Crystal & Symmetry & System & Method & Remark & Result & observed \\
\hline
O₆TeW & Cmmm, orthorhombic & -0.8% biaxial strain in the (100) plane & r²SCAN & - & mean electron effective mass 0.39 electron masses & - \\
CuGeP₃Si & Cm, monoclinic & -2.25% biaxial strain in the (100) plane, other dimensions held & HSE06 & - & theoretical band gap 0.00 eV & - \\
Au2Si & Fm-3m & - & HSE06 & - & volume 17.9 Å³ per atom & - \\
Fe₂IrMn₃Si₆ & C2/m, monoclinic & - & r2SCAN-L & - & volume 11.0 Å³ per atom & - \\
Mo2RhAl & P4/mmm & on the lattice of Mo2RhCo & PBEsol & - & density of states within about 0.2 eV of the Fermi level 0.648 states/eV per atom; mean Fermi velocity 3.005 10⁵ m/s; shear modulus (Hill average) 118.5 GPa; Young's modulus (Hill average) 317.2 GPa; elastic constant C11 575.8 GPa; elastic constant C12 159.6 GPa & - \\
Cu₃Ta & Fm3̄m, cubic & - & vdW-DF2 & doubtful: it includes the strain energy of another functional's geometry & formation energy 0.21 eV per atom & - \\
BaCoO₂ & Cmme, orthorhombic & +1.5% biaxial strain in the (010) plane & AM05 & - & density of states within about 0.4 eV of the Fermi level 0.914 states/eV per atom; largest spin moment on one atom 2.065 μB & - \\
Cu4ZnSn & C2/m & - & r²SCAN & - & lattice constant a 8.674 Å; lattice constant b 3.399 Å; lattice constant c 5.895 Å; density 8.870 g/cm³; mean distance to the nearest neighbour 2.560 Å; β of the conventional cell 109.2 ° & - \\
BaPb2Te3 & P-3m1 & - & PBEsol & - & formation energy -0.82 eV per atom & - \\
Mn₃Nb₂Pt & P6₃/mmc, hexagonal & - & HSE06 & - & volume 13.7 Å³ per atom & - \\
C2CdN2 & P42/mnm & - & MACE-MPA-0+D3(BJ) (machine-learned potential) & - & volume 19.0 Å³ per atom & - \\
CdHgMg₄Se₆ & P1, triclinic & - & MACE-MPA-0 (machine-learned potential) & - & formation energy -0.98 eV per atom & - \\
INiO₆Rb & P312, trigonal & - & PBEsol+U & - & mean electron effective mass 2.87 electron masses & - \\
trimanganese silicide & Pm3̄n, cubic & at 6 GPa & HISS & doubtful & volume 14.8 Å³ per atom & Mn3Si (Fm-3m) at ambient pressure: volume = 11.71 Å³/atom (diffraction) \\
Co₂S & Cmcm, orthorhombic & - & LDA & - & density of states within about 0.2 eV of the Fermi level 0.968 states/eV per atom & - \\
MoReS₆Ti & P3m1, trigonal & - & HSE06 & - & net magnetic moment 0.07 μB per atom & - \\
La₂LuO₆Y & P3̄m1, trigonal & - & SG4 & doubtful & hole mass (harmonic mean over directions) 4.395 m_e & - \\
CoNi₉Pt₂ & P3̄m1, trigonal & - & HSE06 & - & net magnetic moment 0.91 μB per atom & - \\
C₁₀H₂F₄O₂Se & P1̄, triclinic & - & HSE06+D3 & - & volume 12.3 Å³ per atom & - \\
Ag₂HfO₆W & R3, rhombohedral & - & PBEsol & doubtful: two programs disagree under PBEsol & median energy of the optical transitions 5.523 eV & - \\
AgCuK₂Te₂ & P6̄m2, hexagonal & - & r²SCAN & - & elastic constant C13 11.39 GPa; elastic constant C33 28.87 GPa; elastic constant C44 13.22 GPa; Poisson's ratio (Hill average) 0.249; longitudinal speed of sound in a polycrystal 3.366 km/s; transverse speed of sound in a polycrystal 1.946 km/s & - \\
Au₃CuIn₃Pt₃ & P3m1, trigonal & - & PBEsol & - & density of states within about 0.2 eV of the Fermi level 0.362 states/eV per atom & - \\
silver pyrosilicate & P2/c, monoclinic & -1.5% uniaxial strain along [010] & GW (G0W0 from PBEsol) & - & theoretical band gap 1.06 eV & - \\
Ba2AuS2Br & R-3m & - & SCAN & doubtful & hole mass (harmonic mean over directions) 2.921 m_e & - \\